DFT results

crystal	symmetry	system	functional	remark	result	experiment
Bi<sub>3</sub>S<sub>3</sub>O<sub>2</sub>	#139	-	DFT-LDA	-	average volume per atom 20 Å³ per atom	volume 20.31 Å³/atom (diffraction)
AlTa<sub>6</sub>Ge	#200	-	DFT (PBEsol)	-	average volume per atom 17 Å³ per atom	-
Li<sub>3</sub>SbS<sub>4</sub>	#215	(001) in-plane biaxial strain of +0.5%	DFT (PBEsol)	doubtful	ε<sub>s</sub> 7	-
Tl2HgSiSe4	I-42m	at 2 GPa	MACE-MPA-0 (machine-learned potential)	-	average volume per atom 27 Å³ per atom	-